Computed values

| Compound | Symmetry | Case | measured | Functional | Remark | Result |
|---|---|---|---|---|---|---|
| Cu₂CdGeS₃Te | Cm | - | - | hybrid DFT (HSE06) | - | average electron effective mass 0.15 m₀ |
| AgS₂ | Cc | - | - | DFT (r2SCAN) | - | static dielectric constant 10.0 |
| AgGa₂Ge | P4/mmm | - | - | DFT (r2SCAN) | doubtful: it relaxed to a cell whose proportions differ from the given one's by over 8% | density of states within about 0.2 eV of the Fermi energy 0.326 states/eV per atom; average Fermi velocity 12.18 10⁵ m/s; shear modulus (VRH average) 4.49 GPa; Young's modulus (Voigt–Reuss–Hill average) 13.19 GPa; elastic stiffness c11 80.79 GPa; elastic stiffness c12 69.20 GPa |
| Cu₂GaBS₄ | I-4 | - | - | LC-ωPBE | - | V/N 15.9 Å³ per atom |
| Ni₂GeS₄ | I-42m | - | - | DFT (r2SCAN) | - | mass per unit volume 4.058 g/cm3; nearest-neighbor distance averaged over all atoms 2.181 Å; unit cell dimension a 5.132 Å; c lattice constant 9.890 Å; average distance from the Ni site to its 4 nearest neighbors 2.169 Å |
| TaVPt₂Al₂ | P-4m2 | - | - | MACE-MPA-0 (machine-learned potential) | - | frequency of the lowest Γ-point optical mode (negative values denote imaginary frequencies) 90.09 cm^-1 |
| In₂Al₂NP₃ | Pmm2 | +3% uniaxial strain along [010], other dimensions held | - | MVS | - | computed smallest direct gap 0.758 eV |
| Pb₆SSe₅ | C2/m | - | - | TPSS | doubtful | direction-averaged hole mass mh (harmonic mean) 0.129 m₀ |
| L12 Pt3Ag | Pm-3m | -1% uniaxial strain along [110] | unstrained Pt3Ag (Pm-3m): volume = 14.83 Å³/atom (diffraction) | DFT (PBEsol) | - | V/N 15.3 Å³ per atom |
| InAlS3 | R3c | -3% uniaxial strain along [0001] | - | DSH | - | computed smallest direct gap 3.096 eV |
| Ba₂SnI₆ | C2/m | on the lattice of Sr2SnI6 | - | r²SCAN+rVV10 | - | frequency of the lowest Γ-point optical mode (negative values denote imaginary frequencies) 27.06 cm^-1 |
| NaAuICl | R3m | - | - | DFT (PBEsol) | - | average electron effective mass 0.45 m₀ |